Calculated properties

Crystal	Symmetry	System	Theory	Remark	Calculated VBM–CBM gap [eV]	experiment
ordered Cd0.75Zn0.25S(11-20) surface	R3m	d_slab = 6.0 Å	DFT-PBEsol	-	1.87	-
lead manganese bromide (PbMn2Br6)	C2/m	-	HISS	-	3.95	-
post-perovskite magnesium metagermanate(110) surface	Cmcm	d_slab = 10.8 Å	DFT-PBEsol	-	2.01	bulk MgGeO3 (Pbca): optical gap = 5.68 eV (polycrystal, 295 K, diffuse reflectance)
SrAl	-	(11-20) film, about 9 Å thick	DFT-HSE06	-	0.00	-
Sc-Bi compound Sc5Bi	Cmmm	(010) surface plane, d_slab = 7.0 Å	WC	-	0.00	-
W-Pd compound WPd4	I4/m	(001) surface plane, d_slab = 7.6 Å	DFT-PBEsol	-	0.00	-
Ba-Cu-In compound BaCu2In	R-3m	(11-20) surface plane, d_slab = 9.0 Å	HISS+SOC	-	0.00	-
Y5AuTe4	-	(001) film, about 9 Å thick (on the ordered crystal's own axes), with Sc for the outermost Y	HISS	-	0.00	-
SrTeV2O8	C2/m	-	SCAN0	-	3.40	-
WMo	-	(111) film, about 7 Å thick	DFT-PBEsol	-	0.00	-
GaTaO4	Pbcn	(010) surface, 5.8 Å film	DFT-r2SCAN	-	4.34	bulk GaTaO4 (P2/c): band gap = 4.61 eV (powder, diffuse reflectance)
Cd2SSe	Pmmn	(100) surface, 7.8 Å film	rMS-RPBEl	-	0.47	-
V-Pt-Ni compound VPt5Ni6	Immm	(001) surface plane, d_slab = 11.3 Å	DFT-PBEsol	-	0.00	-
Zr8N2O3(110) surface	C2/m	d_slab = 11.0 Å	HSE03	-	0.00	-
gold copper fluoride (AuCuF6)	R-3	(11-20) surface plane, d_slab = 10.6 Å	DFT (LDA)	doubtful: the gap is so narrow that the bands may be crossed or inverted	0.09	-
indium aluminum gallium antimonide (InAl3GaSb5)	Cm	-	evGW0@r2SCAN	-	1.40	-
Zr-Ti-Zn compound Zr5TiZn6	Cmmm	-	BEEF-vdW	-	0.00	-
MoPt2Si2Ge	-	(010) thin film, approximately 9 Å thick, indexed in the ordered unit cell, with Sn on the outermost Si sites	HSE12s	-	0.00	-
ferberite (ferrous tungstate)	-	(001) surface plane, d_slab = 9.8 Å	r2SCAN+rVV10	-	0.37	-
W-Mo compound W4Mo3	C2/m	-	DFT-r2SCAN	-	0.00	-
Ba2ZnNAs	P21/m	-	r2SCANh	-	1.47	-
K2TeBr4	I4/mmm	-	DFT-HSE06	-	2.78	-
La-Rh-Pt-Sn compound La3Rh2PtSn3	P-62m	(10-10) surface plane, d_slab = 12.9 Å	DFT-PBEsol	-	0.00	-
Hf2ZrSnSeS7	P1	-	DFT-HSE06	-	0.65	-